Formula & Symmetry & System & Method & Result & experiment \\
\hline
MgScGaS4 & Imma & P substituting for S (next to 1 Ga, 1 Mg and 2 Sc), 1 in 16 & DFT-HSE06 & a 7.357 Å; lattice parameter b 7.392 Å; unit-cell parameter c 10.44 Å; doped-site bond distance d$_{avg}$, averaged over the 4 nearest neighbours 2.607 Å; ΔV/V (per-atom volumes) 0.749 % & - \\
Pd$_5$Sn & R32 & - & DFT-r2SCAN & a 4.836 Å; unit-cell parameter c 13.89 Å & - \\
ordered Cd$_{0.75}$Zn$_{0.25}$S & P3m1 & Ga incorporated on the Zn sublattice (site 1 of 2), 1 in 6 & DFT-r2SCAN & a 4.085 Å; unit-cell parameter c 26.70 Å; doped-site bond distance d$_{avg}$, averaged over the 4 nearest neighbours 2.474 Å; ΔV/V (per-atom volumes) 0.884 % & - \\
Ti$_2$SnO$_6$ & P$\bar{3}$1m & In incorporated on the Ti sublattice, 1 in 6 & DFT-r2SCAN & a 5.089 Å; unit-cell parameter c 4.439 Å; doped-site bond distance d$_{avg}$, averaged over the 6 nearest neighbours 2.115 Å; ΔV/V (per-atom volumes) 2.836 % & - \\
α-Y2Si2O7 & P-1 & - & DFT-HSE06 & a 6.604 Å; lattice parameter b 6.636 Å; unit-cell parameter c 12.04 Å & a = 6.587, b = 6.639, c = 12.032 Å (X-ray powder diffraction, on the paper's own axes) \\
chalcopyrite AgAlTe$_2$ & - & Ti incorporated on the Al sublattice, 25% Ti & DFT-HSE06 & a 6.373 Å; unit-cell parameter c 12.31 Å; doped-site bond distance d$_{avg}$, averaged over the 4 nearest neighbours 2.697 Å; ΔV/V (per-atom volumes) 1.383 % & - \\
ordered Mg$_{0.75}$Zn$_{0.25}$O & P$\bar{4}$3m & N incorporated on the O sublattice, 1 in 16 & DFT-r2SCAN & a 4.567 Å; doped-site bond distance d$_{avg}$, averaged over the 4 nearest neighbours 2.022 Å; ΔV/V (per-atom volumes) 0.785 % & - \\
ordered PbS$_{0.5}$Te$_{0.5}$ & P1 & Se incorporated on the S sublattice (site 2 of 3), 1 in 6 & DFT-PBEsol & a 4.376 Å; lattice parameter b 7.588 Å; unit-cell parameter c 11.57 Å; doped-site bond distance d$_{avg}$, averaged over the 6 nearest neighbours 3.065 Å; ΔV/V (per-atom volumes) 0.805 % & - \\
ordered WS$_{1.5}$Se$_{0.5}$ & P3m1 & Ta incorporated on the W sublattice (next to 3 S and 3 Se), 12.5% Ta & r2SCAN+D3(BJ) & a 3.225 Å; unit-cell parameter c 12.44 Å; doped-site bond distance d$_{avg}$, averaged over the 6 nearest neighbours 2.487 Å; ΔV/V (per-atom volumes) 0.575 % & - \\
MnTi$_3$C$_2$As$_2$ & P3m1 & B incorporated on the C sublattice (next to 3 Mn and 3 Ti), 1 in 8 & DFT-r2SCAN & a 3.204 Å; unit-cell parameter c 11.56 Å; doped-site bond distance d$_{avg}$, averaged over the 6 nearest neighbours 2.180 Å; ΔV/V (per-atom volumes) 0.604 % & - \\
In$_4$Ga$_2$PAs$_5$ & Pmm2 & Sb incorporated on the As sublattice (site 3 of 5), 1 in 10 & DFT-r2SCAN & a 4.204 Å; lattice parameter b 4.212 Å; unit-cell parameter c 17.98 Å; doped-site bond distance d$_{avg}$, averaged over the 4 nearest neighbours 2.757 Å; ΔV/V (per-atom volumes) 1.905 % & - \\
Ca2WO5 & C2 & - & DFT-r2SCAN & a 10.57 Å; lattice parameter b 4.233 Å; unit-cell parameter c 6.500 Å & - \\
Sc$_4$ZrRu$_5$ & P4/mmm & - & DFT-r2SCAN & a 3.211 Å; unit-cell parameter c 16.00 Å; density 7.813 g/cm3; mean NN distance 2.763 Å; minimum nearest-neighbour distance 2.753 Å & - \\
LaY$_2$Sc$_3$O$_9$ & P1 & Ca incorporated on the Y sublattice (site 1 of 2), 1 in 4 & DFT-r2SCAN & a 3.419 Å; lattice parameter b 7.042 Å; unit-cell parameter c 8.534 Å; doped-site bond distance d$_{avg}$, averaged over the 7 nearest neighbours 2.457 Å; ΔV/V (per-atom volumes) 0.927 % & - \\
ordered ZnS$_{0.1}$Te$_{0.9}$ & Cm & I incorporated on the Te sublattice (site 9 of 9), 5.56% I & DFT-r2SCAN & a 35.10 Å; lattice parameter b 4.308 Å; unit-cell parameter c 7.433 Å; doped-site bond distance d$_{avg}$, averaged over the 4 nearest neighbours 2.864 Å; ΔV/V (per-atom volumes) 1.498 % & - \\
HfAuIn & P$\bar{6}$m2 & Cu incorporated on the Au sublattice, 1 in 12 & DFT-r2SCAN & a 4.665 Å; unit-cell parameter c 3.158 Å; doped-site bond distance d$_{avg}$, averaged over the 3 nearest neighbours 2.590 Å; ΔV/V (per-atom volumes) -0.493 % & - \\
Fe$_2$CoPtB$_2$ & Fmm2 & - & DFT-PBEsol & a 4.318 Å; lattice parameter b 7.154 Å; unit-cell parameter c 7.430 Å; density 11.21 g/cm3; mean NN distance 2.172 Å; minimum nearest-neighbour distance 2.159 Å & - \\
GeSb$_2$Te$_4$ & R3m & - & r2SCAN+rVV10 & a 4.227 Å; unit-cell parameter c 42.86 Å & - \\
Y2IrNi3Ga4 & C222 & Pt substituting for Ni (4-fold site), 1 in 9 & DFT-PBEsol & a 5.717 Å; lattice parameter b 5.733 Å; unit-cell parameter c 9.904 Å; doped-site bond distance d$_{avg}$, averaged over the 4 nearest neighbours 2.530 Å; ΔV/V (per-atom volumes) 0.998 % & - \\
L12 Ni$_3$Al & - & - & DFT-PBEsol & a 3.519 Å & a = 3.57 Å (L1_2 (γ'), 298 K, stoichiometric) \\
Mg$_3$Zn$_5$Se$_4$Te$_4$ & Pm & - & DFT-r2SCAN & a 10.11 Å; lattice parameter b 4.248 Å; unit-cell parameter c 10.12 Å & - \\
Pd$_3$Cu$_4$ & R$\bar{3}$ & - & DFT-r2SCAN & a 11.09 Å; unit-cell parameter c 5.140 Å & - \\
BaHf$_2$O$_5$ & C2/m & S incorporated on the O sublattice (site 5 of 8), 1 in 30 & DFT-r2SCAN & a 18.29 Å; lattice parameter b 4.103 Å; unit-cell parameter c 9.918 Å; mean separation between the doped site and its nearest neighbour (NN) 2.378 Å; ΔV/V (per-atom volumes) 1.503 % & - \\
Cs$_4$HCl$_2$Br & P2/m & Ba incorporated on the Cs sublattice (next to 2 Br, 3 Cl and 1 H), 1 in 16 & DFT-r2SCAN & a 8.573 Å; lattice parameter b 4.885 Å; unit-cell parameter c 8.616 Å; doped-site bond distance d$_{avg}$, averaged over the 6 nearest neighbours 3.094 Å; ΔV/V (per-atom volumes) -1.142 % & - \\
chalcostibite CuSbS$_2$ & - & Pd incorporated on the Cu sublattice, 1 in 8 & DFT-r2SCAN & a 6.120 Å; lattice parameter b 3.781 Å; unit-cell parameter c 14.63 Å; doped-site bond distance d$_{avg}$, averaged over the 4 nearest neighbours 2.391 Å; ΔV/V (per-atom volumes) 0.763 % & - \\
In$_4$Bi & C2/m & - & DFT-PBEsol & a 9.998 Å; lattice parameter b 4.678 Å; unit-cell parameter c 7.239 Å; density 8.220 g/cm3; mean NN distance 3.197 Å; β (conventional cell) 127.1 deg & - \\
CaZnIn$_5$ & P4/mmm & Hg incorporated on the Zn sublattice, 1 in 4 & DFT-r2SCAN & a 4.862 Å; unit-cell parameter c 7.497 Å; doped-site bond distance d$_{avg}$, averaged over the 8 nearest neighbours 2.961 Å; ΔV/V (per-atom volumes) 1.710 % & - \\
ScRhCu$_2$ & P4/mmm & Fe incorporated on the Rh sublattice, 1 in 8 & DFT-r2SCAN & a 3.689 Å; unit-cell parameter c 4.063 Å; doped-site bond distance d$_{avg}$, averaged over the 12 nearest neighbours 2.666 Å; ΔV/V (per-atom volumes) -0.825 % & - \\
TaNb$_3$W$_2$C$_3$ & P3m1 & - & DFT-r2SCAN & a 3.103 Å; unit-cell parameter c 14.52 Å & - \\
BaCu$_2$Te$_2$ & Pnma & As incorporated on the Te sublattice (site 1 of 2), 1 in 16 & DFT-r2SCAN & a 10.13 Å; lattice parameter b 4.426 Å; unit-cell parameter c 11.41 Å; doped-site bond distance d$_{avg}$, averaged over the 4 nearest neighbours 2.405 Å; ΔV/V (per-atom volumes) -1.096 % & - \\
Ag$_2$Al & P2/m & - & DFT-r2SCAN & a 4.968 Å; lattice parameter b 2.888 Å; unit-cell parameter c 7.095 Å & - \\
TaMoSSe3 & P3m1 & P substituting for S (next to 3 Mo), 1 in 6 & r2SCAN+D3(BJ) & a 3.352 Å; unit-cell parameter c 25.40 Å; doped-site bond distance d$_{avg}$, averaged over the 3 nearest neighbours 2.418 Å; ΔV/V (per-atom volumes) -0.117 % & - \\